cubic Co3Na5H12 (Im-3m) by GGA-PBE => total magnetic moment per atom 0.1 μB/atom
La2Cr2O5 (P42/m) by r2SCAN+U => D_calc 6.09 g/cm^3, energy relative to the most stable decomposition products 139 meV per atom
monoclinic AuBi2LiSe4 (C2/c) by r2SCAN with spin-orbit coupling => r²SCAN spin-splitting energy ΔE at the VBM 0.000 meV, r2SCAN Rashba coefficient αR at the valence band maximum 0.00 eV Å, spin splitting at the bottom of the conduction band with the r2SCAN meta-GGA 0.000 meV, Rashba parameter at the conduction band minimum (r2SCAN) 0.00 eV Å, valence-band-edge valley splitting calculated with r²SCAN 0.000 meV
orthorhombic C2NSCl2F (P2_12_12_1) by r2SCAN+D4 => mean atomic volume 20 Å³ per atom; vs measured: volume = 20.56 Å³/atom (193 K, diffraction)